Compound, Symmetry, Case, Theory, Remark, Result, measured
CaCu3Zn2 intermetallic, No. 65, (010)-plane biaxial strain: -2%, DFT-PBE, -, a 5.151 Å; unit-cell edge length b 9.099 Å; length of lattice vector c 4.048 Å; crystal density 6.327 g cm⁻³; mean nearest-neighbour distance 2.595 Å; shortest center-to-vertex distance in the Cu coordination polyhedron 2.516 Å, -
Co2SiGe, No. 123, "uniaxially strained by +2% along [110], zero transverse strain", DFT (LDA), -, electronic DOS in a window of about ±0.2 eV centered on the Fermi energy 0.928 states/eV per atom; avg. Fermi velocity vF 2.896 10⁵ m/s; spin polarisation near the Fermi level -34.17 %; max. atomic spin moment ms 0.384 μ_B; strain energy 2.581 meV per atom; longitudinal stress in uniaxial tension (+) or compression (−) 3.984 GPa, -
NiRu intermetallic, No. 123, -, WC, without LO-TO splitting, top zone-centre optical mode 231 cm^-1, -
PbRu2SnO6, P4/mmm, -, PBEsol+U, -, magnetic moment per atom 0.3 μB per atom, -
indium gallium arsenide InGa2As3, No. 119, -, PET-OMAD-S (machine-learned potential), -, cell volume per atom 25 A^3/atom, -
fcc Co, -, -, DFT-r2SCAN, -, elastic constant C12 173.2 GPa; elastic constant C44 164.1 GPa; max. atomic spin moment ms 1.941 μ_B; ν_VRH 0.284; vL (polycrystal) 6.228 km s⁻¹; aggregate shear-wave velocity VS 3.420 km s⁻¹, "C12 = 160 GPa (298 K), C44 = 92 GPa (298 K), Poisson's ratio = 0.337 (β (fcc), 298 K); Co (cubic close-packed (fcc), nanocrystalline, Fm-3m): ordered moment = 1.8 μB (film, 21.6 nm, for Co, 300 K, SQUID magnetometry); Co (fcc + hcp): transverse speed of sound = 2.98 km/s (polycrystal, cast, mixed 33% fcc and 67% hcp); Co (hcp, P63/mmc): longitudinal speed of sound = 5798 m/s (polycrystal)"
NiCu3, Cmmm, at 1.5 GPa, DFT-PBEsol, -, electronic DOS in a window of about ±0.2 eV centered on the Fermi energy 0.507 states/eV per atom; avg. Fermi velocity vF 5.488 10⁵ m/s, -
CrBr2, C2/m, at 3 GPa, rVV10, not the ground state, cell volume per atom 24 A^3/atom, -
titanium gallium arsenide Ti6GaAs, No. 187, (0001)-plane biaxial strain: -1%, SevenNet-l3i5 (machine-learned potential), -, cell volume per atom 16 A^3/atom, -
zinc telluride ZnTe, No. 63, -, DFT-PBEsol, -, calculated electronic band gap 0.0 eV, "ZnTe (zincblende, F-43m): band gap = 2.28 eV (300 K)"
NbCu intermetallic, No. 166, -, DFT-PBE, -, cell volume per atom 16 A^3/atom, -
Zn3Bi2 intermetallic, No. 224, -, DFT (LDA), -, electronic DOS in a window of about ±0.2 eV centered on the Fermi energy 0.215 states/eV per atom, -
Li2CdSiO4, No. 12, (001)-plane biaxial strain: -2.4%, DFT-PBE, -, "harmonic average of the effective mass of holes over crystal directions 1.243 m0; strain energy 8.124 meV per atom; average in-plane normal stress (+ tensile, − compressive) -5.675 GPa", -
bismuth gallium aluminum nitride BiGa3Al2N6, No. 156, -, PET-MAD-S 1.6 (machine-learned potential), -, formation energy from the elements -0.7 eV/atom, -
zirconium titanium nitride ZrTiN2, No. 166, at 20 GPa, DFT-PBE, -, electronic DOS in a window of about ±0.2 eV centered on the Fermi energy 0.370 states/eV per atom, -
Pd3Au2CoSn2 intermetallic, No. 25, -, rVV10, not the ground state, magnetic moment per atom 0.2 μB per atom, -